Calculated properties

[r2SCAN+rVV10] TlAg2GaSe4 (I-4): volume = 26.6 Å³/atom
[r²SCAN] Ag2MgSiTeS3 (Cm): volume = 23.7 Å³/atom
[HSE06] Cu2GeS3 (Cmc2_1): volume = 18.7 Å³/atom
[r2SCAN+rVV10] Be3N2 (Ia-3): volume = 6.7 Å³/atom; vs expt.: volume = 6.75 Å³/atom (diffraction)
[r²SCAN] CsGdZnO3 (Cmcm): volume = 18.6 Å³/atom
[r²SCAN] Mg3Pt12Sb (P4/mmm): volume = 15.5 Å³/atom
[r2SCAN+U] BaSrCu2O4 (P4/mmm): volume = 14.1 Å³/atom
[r²SCAN] MnP-type VS, spin-restricted: volume = 13.5 Å³/atom; vs expt.: VS (Pnma): volume = 14.11 Å³/atom (diffraction)
[r2SCAN+U] Ag2Cu2O3 (I4_1/amd): volume = 13.3 Å³/atom; vs expt.: volume = 13.22 Å³/atom (diffraction)
[r²SCAN] Ca2Cu7Al3 (P2/m): volume = 15.7 Å³/atom
[HSE06] ordered In1.5Ga0.5O3 (R-3): volume = 12.2 Å³/atom
[r2SCAN+rVV10] Mg2CdZn2Se5 (Cmc2_1): volume = 25.0 Å³/atom
[r²SCAN] Lu2Ru (I4/mcm): volume = 22.4 Å³/atom
[r²SCAN] Na2Bi4O7 (C2/c): volume = 19.2 Å³/atom
[r²SCAN] TiNb4Mo3 (Pmmm): volume = 16.8 Å³/atom
[r²SCAN] Zr3Ag4Zn2 (Cccm): volume = 17.9 Å³/atom